First-principles data

Within HSE12s, the (11-20) face of hexagonal CaAuAs (calcium gold arsenide) [P-6m2, no. 187] (10.8 Å thick film) is found to have a near-Fermi-level density of states (DOS, window half-width ≈ 0.2 eV) of 0.189 states/eV per atom.
Within DFT (PBEsol), a (110) film of NbMo (about 9 Å thick) is found to have a near-Fermi-level density of states (DOS, window half-width ≈ 0.2 eV) of 0.924 states/eV per atom.
trigonal Y<sub>3</sub>As<sub>2</sub>Bi [P-3m1, no. 164] was studied in DFT (PBEsol), where its near-Fermi-level density of states (DOS, window half-width ≈ 0.2 eV) equals 0.240 states/eV per atom, its G<sub>VRH</sub> equals 42.36 GPa, its VRH Young's modulus equals 106.9 GPa, its elastic stiffness c11 equals 124.5 GPa, its elastic stiffness c12 equals 39.26 GPa and its elastic stiffness c13 equals 57.44 GPa.
Within r2SCAN meta-GGA, orthorhombic TiCo<sub>2</sub>Ga<sub>3</sub> intermetallic [Cmcm, no. 63] is found to have a D<sub>calc</sub> of 7.527 g/cc, an average nearest-neighbor distance of 2.416 Å, a cell parameter a of 8.302 Å, a cell length b of 7.800 Å, a lattice parameter c of 5.109 Å and an average distance from Ti to its 15 nearest neighbors of 2.895 Å.
A neutral Mn-on-Al antisite in MnRuFeAl [R3m] (32-atom cell) was studied in r2SCAN meta-GGA, where its near-Fermi-level density of states (DOS, window half-width ≈ 0.4 eV) equals 0.754 states/eV per atom, its electron spin polarization in an energy window around E<sub>F</sub> equals -21.39 %, its total spin magnetic moment of the cell equals 21.18 Bohr magnetons and its max. atomic spin moment m<sub>s</sub> equals 3.579 Bohr magnetons.
Within HSE06 hybrid DFT, neutral Kr in an interstitial position in orthorhombic K<sub>2</sub>ZnO<sub>2</sub> (potassium zinc oxide) [Ibam, no. 72] (30 atoms per supercell, pure elements as reference) (remark: doubtful: it includes the strain energy of another functional's geometry) is found to have an energy of formation of 3.39 eV.
Within PBEsol+SOC, trigonal IrCo<sub>3</sub>Ni<sub>2</sub> intermetallic [P3m1, no. 156] is found to have a total magnetic moment per atom of 1.09 μ_B/atom.
Within DFT (PBEsol), a neutral vacant S site (site 5 of 5) in trigonal Zn<sub>5</sub>CdS<sub>5</sub>Te [P3m1, no. 156] (36 atoms per supercell, pure elements as reference) is found to have an energy of formation of 3.74 eV.
Within vdW-DF-cx, a Ba-on-La substitution (14-fold site) in monoclinic LaRhSn<sub>2</sub> intermetallic [C2/m, no. 12] (substituted fraction x = 1/8) is found to have a near-Fermi-level density of states (DOS, window half-width ≈ 0.4 eV) of 0.539 states/eV per atom.
tetragonal Sr<sub>2</sub>SnSb<sub>2</sub> (strontium tin antimonide) [P4/mbm, no. 127] was studied in r2SCAN meta-GGA, where its cell parameter a equals 8.333 Å and its lattice parameter c equals 4.726 Å.
Measurements on YbCoIn5 (P4/mmm) find a = 4.559, c = 7.433 Å (diffraction). YbCoIn5 [P4/mmm] was studied in r2SCAN meta-GGA, where its cell parameter a equals 4.541 Å and its lattice parameter c equals 7.434 Å.
The (101) face of tetragonal Nb<sub>2</sub>Co intermetallic [I4/mcm, no. 140] (7.7 Å thick film) was studied in r2SCAN meta-GGA, where its near-Fermi-level density of states (DOS, window half-width ≈ 0.2 eV) equals 1.121 states/eV per atom.
Within HISS, Li substituting for Ag in PtAg2Cu3 [Pmmm] (1 in 12) is found to have a near-Fermi-level density of states (DOS, window half-width ≈ 0.4 eV) of 0.240 states/eV per atom.
Within HLE17, a Se-on-Sc substitution in thortveitite (Sc<sub>2</sub>Si<sub>2</sub>O<sub>7</sub>) [C2/m, no. 12] (substituted fraction x = 1/8) is found to have a calculated HOMO-LUMO energy gap ΔE<sub>HL</sub> of 1.481 eV.
A neutral vacant Ir site (site 2 of 2) in orthorhombic WRuIr<sub>2</sub>O<sub>8</sub> (tungsten ruthenium iridium oxide) [Cmm2, no. 35] (24 atoms per supercell, pure elements as reference) was studied in DFT-LDA, where its energy of formation equals 1.39 eV.
tetragonal Na<sub>2</sub>BeSiSe<sub>4</sub> [I-4, no. 82] was studied in DFT (PBEsol), where its atomic volume equals 23.1 Å³ per atom.
A neutral vacant Nb site (site 3 of 3) in hexagonal TiNb<sub>2</sub>N<sub>3</sub> (titanium niobium nitride) [P-6m2, no. 187] (48 atoms per supercell, pure elements as reference) was studied in DFT (PBEsol), where its energy of formation equals 3.53 eV.
Within HSE06 hybrid DFT, cubic Ti<sub>4</sub>Cu<sub>3</sub>O<sub>12</sub> (titanium copper oxide) [Im-3, no. 204] is found to have a near-Fermi-level density of states (DOS, window half-width ≈ 0.4 eV) of 0.268 states/eV per atom.
Within DFT (PBEsol), the (11-20) surface of Ba3Se2Po [P-3m1] (9.5 Å film) is found to have an E<sub>vac</sub> − E<sub>VBM</sub> of 3.88 eV.
Within DFT (PBEsol), a neutral vacant Mn site (next to 4 As and 4 Mn) in cubic Mn<sub>2</sub>FeAs (manganese iron arsenide) [F-43m, no. 216] (32-atom supercell) (remark: doubtful) is found to have a mean outward relaxation of the nearest neighbours around the defect of -0.096 Å and a maximum host-atom displacement of 0.105 Å.
Within r2SCAN meta-GGA, the (010) face of monoclinic Ge<sub>5</sub>S<sub>2</sub>Se<sub>2</sub>Te [Cm, no. 8] (7.8 Å thick film) is found to have a conduction band minimum below the vacuum level of 4.04 eV.
Within DFT-LDA, a neutral Pt antisite on the Ta site in trigonal PtTaS<sub>2</sub>Se<sub>2</sub> [P3m1, no. 156] (24-atom supercell) is found to have a near-Fermi-level density of states (DOS, window half-width ≈ 0.4 eV) of 0.297 states/eV per atom.
The (100) face of tetragonal MgPt<sub>2</sub>Ni intermetallic [I4/mmm, no. 139] (7.8 Å thick film) was studied in r2SCAN meta-GGA, where its average nearest-neighbor distance equals 2.614 Å, its extent of the slab's atomic coordinates along the surface normal equals 6.212 Å and its shortest interatomic contact equals 2.568 Å.
Within HSE06 hybrid DFT, the (010) face of orthorhombic Ga<sub>2</sub>CuAsSe<sub>2</sub> [Cmc2<sub>1</sub>, no. 36] (3.4 Å thick film) is found to have an average nearest-neighbor distance of 2.363 Å, an extent of the slab's atomic coordinates along the surface normal of 2.347 Å and a shortest interatomic contact of 2.338 Å.